Formula, Symmetry, Case, expt., Method, Remark, Result
TiSnS4, -, "sheet, -3% biaxial strain in its plane", -, PBE, -, lowest optical phonon at the zone centre (negative if imaginary) -125.9 cm⁻¹
BaZnF4, Cmc2_1, +1% uniaxial strain along [100], -, r2SCAN, without LO-TO splitting, highest zone-center phonon frequency 491 cm-1
In3GaSb4, P-43m, -, -, PBE, -, formation energy -0.1 eV/atom
Cu3Sn, Pmmn, -1.6% biaxial strain in the (001) plane, unstrained Cu3Sn (Pmmn): volume = 14.05 Å³/atom (diffraction), MACE-MPA-0 (machine-learned potential), -, volume 14 Å³/atom